Simulation summary

crystal & symmetry & method & calculated band gap [eV] & measured \\
\hline
NaSbTe2 & R-3m & HSE & 1.1 & NaSbTe2 (alloy, Fm-3m): band gap = 0.47 eV \\